Calculated properties

compound & space group & case & method & remark & result & measured \\
\hline
Y$_{2}$AsSb & P3m1 & - & r²SCAN & - & volume 27.7 A^3/atom & - \\
MgPt$_{4}$PdSb & P4/mmm & (001) in-plane biaxial strain of +1.5%, no out-of-plane cell relaxation & r²SCAN & - & DOS within ~0.2 eV of E$_{F}$ 0.370 states/eV per atom; avg. in-plane stress (+ = tension) 5.501 GPa & - \\
PdAg$_{2}$Te & Cmcm & - & r²SCAN & - & mass density 9.024 g/cm^3; average nearest-neighbor distance 2.692 Å; lattice parameter a 8.301 Å; b 6.896 Å; c 5.783 Å; average distance from the Te site to its 6 nearest neighbors 2.828 Å & - \\
ScAuTe$_{2}$ & R$\bar{3}$m & - & PET-MAD-S 1.6 (machine-learned potential) & - & volume 25.9 A^3/atom & - \\
CsCl-type MgO & - & at 12 GPa & MACE-MPA-0 (machine-learned potential) & - & volume 8.5 A^3/atom & MgO (Fm-3m) at ambient pressure: volume = 9.33 Å³/atom (298 K, diffraction) \\
Li$_{2}$BeSiTe$_{4}$ & Ama2 & - & r²SCAN & doubtful: it relaxed to a cell whose proportions differ from the given one's by over 8% & calculated band-gap energy 0.00 eV & - \\
Hg$_{3}$SnSe$_{2}$Br$_{6}$ & C2/m & - & r²SCAN & - & hole effective mass (harmonic mean over directions) 0.892 mₑ & - \\
TiFeSb & P63mc & - & SCAN+rVV10 & doubtful & DOS within ~0.2 eV of E$_{F}$ 0.544 states/eV per atom; degree of spin polarisation around E$_{F}$ -28.12 %; maximum atom-resolved spin moment 1.991 Bohr magnetons & - \\
MgPbP$_{2}$ & I$\bar{4}$2d & uniaxial strain ∥ [001]: +0.8% & HSE & - & lattice parameter a 5.935 Å; c 11.93 Å; mass density 4.639 g/cm^3; average nearest-neighbor distance 2.561 Å; minimum first-shell coordination distance d$_{min}$ of Pb 2.602 Å; d$_{max}$ from Pb to its first coordination shell 2.602 Å & - \\
BaPbTa$_{2}$S$_{6}$ & P4/mmm & - & WC & doubtful & DOS within ~0.2 eV of E$_{F}$ 0.314 states/eV per atom & - \\
C$_{22}$H$_{12}$Te$_{4}$ & P$\bar{1}$ & - & HSE06+D3(BJ) & doubtful: the cell isn't fully relaxed & calculated direct gap E$_{g}$,dir 1.576 eV; hole effective mass (harmonic mean over directions) 1.825 mₑ & - \\
InCuO & R$\bar{3}$m & - & GGA-PBEsol & - & calculated band-gap energy 0.00 eV & - \\
C$_{16}$H$_{10}$CdN$_{4}$O$_{2}$ & P$\bar{1}$ & - & rVV10 & without LO-TO splitting & ω$_{max}$(Γ) 3119 cm-1 & - \\
C$_{8}$H$_{18}$N$_{2}$Te$_{4}$ & C2/m & at 0.5 GPa & revTPSS & - & calculated direct gap E$_{g}$,dir 0.845 eV & - \\
Cs2CdSbH & P21/m & - & GGA-PBEsol & - & effective mass of electrons 0.37 mₑ & - \\
MnCo2B4 & Immm & - & GGA-PBEsol & - & softest optical mode frequency at q = 0 (negative if unstable) 156.0 cm-1 & - \\
TlInBiH & P3m1 & - & r²SCAN+rVV10 & - & heat of formation 0.07 eV per atom & - \\
WSiC$_{2}$ & R3m & uniaxial strain ∥ [1$\bar{1}$00]: -0.8% & DFT-LDA & - & DOS within ~0.2 eV of E$_{F}$ 0.397 states/eV per atom; average v$_{F}$ 3.457 10⁵ m/s & - \\
C$_{2}$H$_{12}$F$_{6}$N$_{6}$Ti & C2/m & at 4 GPa & r²SCAN+D3(BJ) & - & volume 8.2 A^3/atom & - \\
Co3Pd5 & Pmm2 & - & GGA-PBEsol & - & total magnetic moment per atom 0.90 μB per atom & - \\
Mg$_{6}$SnAl & P4/mmm & - & GGA-PBEsol & - & softest optical mode frequency at q = 0 (negative if unstable) 86.10 cm-1 & - \\
Mo$_{3}$Co$_{2}$Cu$_{3}$ & R32 & keeping the Mo$_{3}$Rh$_{2}$Cu$_{3}$ lattice & SCAN & - & calculated band-gap energy 0.00 eV & - \\
BaTa$_{4}$C$_{6}$ & P4/mmm & - & r²SCAN & - & DOS within ~0.4 eV of E$_{F}$ 0.489 states/eV per atom & - \\
Cd$_{4}$SSe$_{2}$Te & Pmm2 & at 2 GPa & r²SCAN & - & calculated band-gap energy 0.91 eV & - \\
PtP$_{2}$O$_{2}$ & R$\bar{3}$m & - & vdW-DF3-opt2 & - & DOS within ~0.2 eV of E$_{F}$ 0.263 states/eV per atom & - \\
PbHg$_{3}$SSe$_{3}$ & P3m1 & - & HSE & - & heat of formation -0.29 eV per atom & - \\
orthorhombic Cu$_{2}$CdGeS$_{4}$ & - & uniaxial strain ∥ [001]: -0.8% & GGA-PBEsol & - & calculated band-gap energy 0.48 eV & unstrained Cu2CdGeS4 (wurtz-stannite, Pmn21): band gap = 2.0 eV (300 K, average or recommended value) \\
Sc$_{2}$FeGa$_{4}$Sn$_{2}$ & I4/mmm & - & r²SCAN & - & lattice parameter a 4.221 Å; c 19.07 Å; mass density 6.471 g/cm^3; average nearest-neighbor distance 2.651 Å; minimum first-shell coordination distance d$_{min}$ of Ga 2.453 Å; d$_{max}$ from Ga to its first coordination shell 3.037 Å & - \\
LaMn2 & Fd-3m & - & r²SCAN & not the ground state & calculated band-gap energy 0.00 eV & - \\
CuGaO2 & Pna21 & -0.8% biaxial strain in the (010) plane & HSE & - & calculated band-gap energy 1.00 eV & unstrained CuGaO2 (Pna21): band gap = 1.47 eV (powder, diffuse reflectance absorption edge) \\
Hg$_{3}$CdS$_{4}$ & Amm2 & keeping the Hg$_{3}$ZnS$_{4}$ lattice & HSE & - & calculated band-gap energy 0.91 eV & - \\
ZnAl$_{2}$SnO$_{6}$ & R3 & R3 ordering, 77% unlike pairs & r²SCAN & - & heat of formation -2.52 eV per atom & - \\